Computed values

| compound | symmetry | case | experiment | theory | calculated band gap [eV] |
|---|---|---|---|---|---|
| orthorhombic YNiC₂ | Amm2 | (0 1 0) surface, 4.5 Å film | - | DFT (LDA) | 0.00 |
| orthorhombic W₃MoSi₈ | Immm | - | - | DFT-PBEsol | 0.00 |
| KAsF6 | R-3 | - | - | HSE06@PBE | 7.99 |
| rhombohedral PbSnSeTe | R3m | (112̄0) surface, 4.4 Å film | - | HSEsol | 1.62 |
| tetragonal Ni₃Cu₂Al₅ | P4/mmm | - | - | DFT-PBE | 0.00 |
| monoclinic gallium monotelluride | C2/m | two-dimensional (2D) nanosheet, 2 layers | GaTe (C2/m): band gap = 1.67 eV (nanostructure, 4 layers, room-temperature photoluminescence peak) | HSE06@PBE | 1.46 |
| rhombohedral perovskite lanthanum aluminium oxide | - | (112̄0) surface, 8.0 Å film | bulk LaAlO3 (R-3c): band gap = 5.6 eV (single crystal, optical measurement) | PBE+D3 | 3.87 |
| half-Heusler LuNiSb | F-43m | - | - | r²SCAN+rVV10 | 0.31 |
| diamond cubic elemental silicon | - | - | band gap = 1.12 eV (298 K) | DFT-HSE06 | 1.19 |
| In₆Se₃Te₂S | - | two-dimensional (2D) nanosheet | - | HSE06@PBE | 2.33 |
| rhombohedral InGaS₃ | R3c | - | InGaS3 (P61): band gap = 2.73 eV (imaging spectroscopic ellipsometry) | GW (G0W0 from PBE) | 1.06 |
| monoclinic Hf₃ZrSe₈ | C2/m | - | - | PBE0@PBE | 1.86 |
| Cd2SnGeO6 | R3 | - | - | TASK | 2.30 |
| monoclinic PbGeS₃ | P2₁/c | - | band gap = 2.4 eV (monoclinic) | rev-vdW-DF2 | 1.61 |
| silver monochloride | - | (001)-oriented slab, about 11 Å thick, with Au for the outermost Ag | - | DFT-PBEsol | 0.00 |
| delta-titanium(III) nitride | - | (0 0 1) surface, 19.1 Å film | bulk TiN (rock-salt (B1), Fm-3m): band gap = 0 eV (a metal, no gap) | DFT-PBEsol | 0.00 |